Calculated properties

- Cr-Al compound CrAl (space group P4/nmm, no. 129): SCAN+rVV10 N(E) within ~0.2 eV of E$_{F}$ 0.402 states/eV per atom, mean carrier speed at the Fermi energy 4.241 10⁵ m/s
- CrV$_{2}$CN$_{2}$ (space group Fmmm, no. 69): DFT (r2SCAN) total magnetic moment per atom 0.0 μB per atom
- Sr$_{2}$ZrTaO$_{6}$ (strontium zirconium tantalum oxide) (space group Fm$\bar{3}$m, no. 225): DFT (PBEsol) ν$_{VRH}$ 0.301, longitudinal acoustic velocity (polycrystalline average) 6.582 km/s, transverse wave speed c$_{T}$ in a polycrystalline solid 3.509 km/s, Debye temperature derived from elastic moduli 490.0 K
- Mg2HgZnS4 (space group Cm), -1.5% biaxial strain in the (010) plane: GLLB-SC calculated E$_{gap}$ 2.8 eV
- karrooite (MgTi$_{2}$O$_{5}$) (space group Cmcm, no. 63), (010) biaxial strain, ε = +1.6%: PET-OMAD-S (machine-learned potential) energy relative to the unstrained structure 5.001 meV atom⁻¹, average in-plane stress (tensile positive) 4.342 GPa
- Ti2CuAl3 (space group P63/mmc): DFT (r2SCAN) (remark: doubtful) average volume per atom 15 Å3/atom
- Y₂CoWO₆ (space group R3̄), FM: r²SCAN+rVV10 maximum site-projected spin moment 2.012 μB
- W-Ir-Co compound W$_{2}$Ir$_{3}$Co$_{3}$ (space group P$\bar{6}$m2, no. 187): SevenNet-l3i5 (machine-learned potential) enthalpy of formation -0.2 eV/atom
- C6Al2Cl10N2S4 (space group P-1), at 1.5 GPa: DFT-LDA directional harmonic mean hole mass ⟨1/m$_{h}$*⟩⁻¹ 2.726 m_e
- ordered Ba$_{0.25}$Sr$_{0.5}$Ca$_{0.25}$Hf$_{0.5}$Ti$_{0.5}$O$_{3}$ (space group R3m, no. 160): DFT (PBEsol) electron effective mass m* 0.95 m_e
- Ca$_{2}$AlNbO$_{6}$ (calcium aluminum niobium oxide) (space group Fm$\bar{3}$m, no. 225): rSCAN electron effective mass m* 0.86 m_e
- Ge$_{4}$RuP$_{4}$ (space group P1, no. 1), uniaxially strained by -1.5% along [100]: hybrid DFT (HSE06) average volume per atom 18 Å3/atom
- In$_{5}$GaAs$_{3}$Sb$_{3}$ (space group Pmm2, no. 25), (100) biaxial strain, ε = +0.75%: rSCAN calculated E$_{gap}$ 0.0 eV
- PbMgS$_{2}$ (lead magnesium sulfide) (space group P3m1, no. 156), external pressure of 8 GPa: DFT (PBEsol) electron effective mass m* 0.46 m_e
- Ta-Re compound Ta$_{2}$Re (space group I4/mmm, no. 139): DFT (r2SCAN) average volume per atom 17 Å3/atom
- Sr$_{2}$LaFe$_{3}$O$_{9}$ (strontium lanthanum iron oxide) (space group P$\bar{3}$m1, no. 164), +1% (0001) biaxial strain, out-of-plane dimension fixed: DFT (PBEsol) N(E) within ~0.4 eV of E$_{F}$ 0.330 states/eV per atom, spin polarisation of the electronic states near the Fermi level -49.25 %, maximum site-projected spin moment 2.732 μB, energy relative to the unstrained structure 2.613 meV atom⁻¹, average in-plane stress (tensile positive) 4.114 GPa [observed: unstrained Sr2LaFe3O9 (P-3c1): ordered moment 2.53 μB (for Fe, 5 K, neutron powder diffraction)]
- Y4RuNi3 (space group I4/mmm), +0.75% biaxial strain in the (001) plane: DFT (PBEsol) N(E) within ~0.4 eV of E$_{F}$ 0.616 states/eV per atom, energy relative to the unstrained structure 0.965 meV atom⁻¹, average in-plane stress (tensile positive) 1.236 GPa
- YSi$_{3}$ (yttrium silicide) (space group I4/mmm, no. 139): hybrid DFT (HSE06) C33 182.4 GPa, C44 56.65 GPa, ν$_{VRH}$ 0.256, longitudinal acoustic velocity (polycrystalline average) 6.415 km/s, transverse wave speed c$_{T}$ in a polycrystalline solid 3.673 km/s, Debye temperature derived from elastic moduli 467.9 K
- HfZrSnS3Se3 (space group Cm): r²SCAN+D3(BJ) directional harmonic mean hole mass ⟨1/m$_{h}$*⟩⁻¹ 0.511 m_e, optical transition energy (median) 4.306 eV
- ordered Zr$_{0.5}$Ti$_{0.5}$AsSe (space group C2/c, no. 15): MS-B86bl N(E) within ~0.4 eV of E$_{F}$ 0.221 states/eV per atom
- CrB-type YGe (space group Cmcm): hybrid DFT (HSE06) bulk modulus B$_{0}$ 84 GPa
- C5H5FIN (space group P21/m): mBJ (remark: doubtful) electron effective mass m* 2.91 m_e
- Hf$_{4}$GaS$_{8}$ (hafnium gallium sulfide) (space group F$\bar{4}$3m, no. 216): BLYP enthalpy of formation -1.5 eV/atom
- ordered Ba$_{0.25}$Sr$_{0.75}$HfO$_{3}$ (space group Amm2, no. 38): SG4 electron effective mass m* 0.58 m_e